Task: estimate the PET-OMat-S (machine-learned potential) result for Pd2PtCo5 in No. 65.
Answer: frequency of the lowest Γ-point optical mode (negative values denote imaginary frequencies) 86.35 1/cm

Task: estimate the HSE result for Ge2Sb4SeTe7 in No. 6.
Answer: computed direct band gap 0.388 eV

Task: estimate the PBEsol+U result for CdCr2SnO6 in R3.
Answer: conduction-band effective mass 0.42 m₀

Task: estimate the GLLB-SC result for a 2D sheet of InSe (+0.8% uniaxial strain along the shortest lattice vector) (remark: doubtful).
Answer: directionally averaged hole effective mass (harmonic mean) 4.046 m₀

Q: What does DD-r2SCANH give for InSeO3H in No. 2?
A: The energy at which optical absorption first reaches 10 per micrometre is 5.404 eV, the optical reflectivity at a wavelength of 589 nm is 9.944 %, the index of refraction at 589 nm is 1.921, the optical extinction coefficient at a wavelength of 589 nm is 0.000, the index of refraction at 193 nm is 2.419 and the optical extinction coefficient at a wavelength of 193 nm is 0.498.

Q: What does rev-vdW-DF2 give for MoSn2SSe5 in P3m1?
A: The density of states within about 0.2 eV of the Fermi energy is 0.318 states/eV per atom.

Task: estimate the PBE0 result for In4Al2NAs5 in No. 156 (biaxial ε_∥ = -1%, (0001) plane) (remark: doubtful: the run may have ended in a false, metastable or unconverged electronic or spin state).
Answer: computed energy gap 0.58 eV

Q: What does rVV10 give for C6H2B2Cl2O4 in No. 2 (at p = 1 GPa)?
A: The frequency of the lowest Γ-point optical mode (negative values denote imaginary frequencies) is 70.32 1/cm.

Task: estimate the GGA-PBEsol result for Ta2Hf5 in No. 12.
Answer: density of states within about 0.2 eV of the Fermi energy 1.240 states/eV per atom

Q: What does MACE-MPA-0 (machine-learned potential) give for hexagonal FeGe in No. 191 (uniaxially strained by +1.5% along [0001])?
A: The E(ε) − E(0) is 2.324 meV atom⁻¹ and the uniaxial tensile stress (negative in compression) is 3.431 GPa.

Q: What does r²SCAN give for Pd5Cu3 in I4mm (remark: doubtful)?
A: The isotropic aggregate V_S is 2.245 km s⁻¹ and the θ_D^el is 314.4 K.

Q: What does DFT-LDA give for Li8SnGeO8 in No. 38 (remark: doubtful: it includes the strain energy of another functional's geometry)?
A: The formation energy per atom is -2.15 eV/atom.

Q: What does GGA-PBEsol give for MgLu2O4 in No. 64?
A: The formation energy per atom is -3.22 eV/atom.

Q: What does HSE give for Sr2AuO2I in No. 166?
A: The computed direct band gap is 3.794 eV.

Task: estimate the GGA-PBEsol result for Ta2WGe2 in No. 127.
Answer: density of states within about 0.2 eV of the Fermi energy 0.545 states/eV per atom, Hill-averaged shear modulus G_H 105.0 GPa, isotropic Young's modulus in the Voigt–Reuss–Hill (VRH) scheme 271.6 GPa, elastic stiffness coefficient c11 349.4 GPa, elastic stiffness coefficient c12 166.9 GPa and elastic stiffness coefficient c13 165.6 GPa

Task: estimate the HSE06+D3(BJ) result for C11H17NO3 in No. 1 (+1.5% strain along [001], no Poisson relaxation) (remark: doubtful).
Answer: conduction-band effective mass 4.39 m₀

Q: What does GGA-PBEsol give for SrCu3Ge4O12 in No. 204 (biaxial ε_∥ = -1%, (001) plane)?
A: The maximum local spin moment is 0.611 μB, the E(ε) − E(0) is 3.093 meV atom⁻¹ and the average in-plane stress (σ_xx + σ_yy)/2 (tensile > 0) is -4.642 GPa.

Q: What does GFN1-xTB (tight binding) give for Mo3Se5Te in No. 8 (remark: doubtful: it relaxed to a cell whose proportions differ from the given one's by over 8%)?
A: The volume is 20.1 Å3/atom.

Q: What does r²SCAN give for FeZn2 in No. 62?
A: The density of states within about 0.4 eV of the Fermi energy is 0.397 states/eV per atom, the spin polarization around the Fermi energy is -32.24 % and the maximum local spin moment is 2.602 μB.

Task: estimate the SevenNet-l3i5 (machine-learned potential) result for Eu2STe in No. 123 (uniaxially strained by +3% along [100]).
Answer: volume 31.3 Å3/atom

Task: estimate the SevenNet-l3i5 (machine-learned potential) result for Hf5C4O in No. 166.
Answer: elastic stiffness coefficient c44 91.58 GPa, ν (Hill average) 0.284, polycrystalline P-wave velocity 5.319 km s⁻¹, isotropic aggregate V_S 2.922 km s⁻¹ and θ_D^el 417.4 K

Task: estimate the GGA-PBEsol result for FeIrAs in P-62m.
Answer: volumetric mass density 12.70 g/cm^3, ⟨d_NN⟩ 2.401 angstrom, lattice constant a 6.290 angstrom, c-axis length 3.698 angstrom and mean distance between the iridium site and the 12 closest atoms 2.712 angstrom

Q: What does r²SCAN give for V2WSi6 in No. 21 (uniaxially strained by -2% along [001])?
A: The maximum distance from W to its first-shell neighbors is 2.670 angstrom and the average transverse strain is 0.423 %.

Q: What does GGA-PBEsol give for CoPtCu5 in Cm?
A: The volume is 11.9 Å3/atom.

Task: estimate the DFT-LDA result for WAlO4 in No. 12.
Answer: volume 9.7 Å3/atom
In the lab, WAlO4 (C2/m) shows a volume of 9.78 Å³/atom (diffraction).

Task: estimate the r²SCAN result for WAs in Cmcm.
Answer: computed energy gap 0.00 eV

Task: estimate the GGA-PBEsol result for wolframite NiWO4 (uniaxially strained by +4.5% along [010]).
Answer: volume 10.6 Å3/atom
In experiments on unstrained NiWO4 (P2/c), the volume is 10.65 Å³/atom (diffraction).

Q: What does LMBJ give for RuO4 in No. 15 (biaxial ε_∥ = -3%, (100) plane)?
A: The computed energy gap is 2.79 eV.

Task: estimate the MACE-MPA-0 (machine-learned potential) result for Mn4GaGe3 in No. 146 (biaxial ε_∥ = +2.4%, (10-10) plane).
Answer: volume 14.1 Å3/atom

Task: estimate the r²SCAN result for Mn2Co4AlGe in No. 123 (uniaxially strained by +3% along [001]).
Answer: density of states within about 0.2 eV of the Fermi energy 0.468 states/eV per atom, spin polarization around the Fermi energy 54.37 %, maximum local spin moment 3.122 μB, E(ε) − E(0) 5.772 meV atom⁻¹ and uniaxial tensile stress (negative in compression) 5.297 GPa

Q: What does GGA-PBEsol give for Mn3Sn in No. 194 ([0001], [1-100] shear strain component = +3.6%)?
A: The magnetization M is 1.25 Bohr magnetons per atom.

Q: What does r²SCAN give for FeMnPtPd2Ni3 in No. 6 (at p = 4.5 GPa)?
A: The density of states within about 0.2 eV of the Fermi energy is 0.719 states/eV per atom, the spin polarization around the Fermi energy is -58.96 % and the maximum local spin moment is 3.738 μB.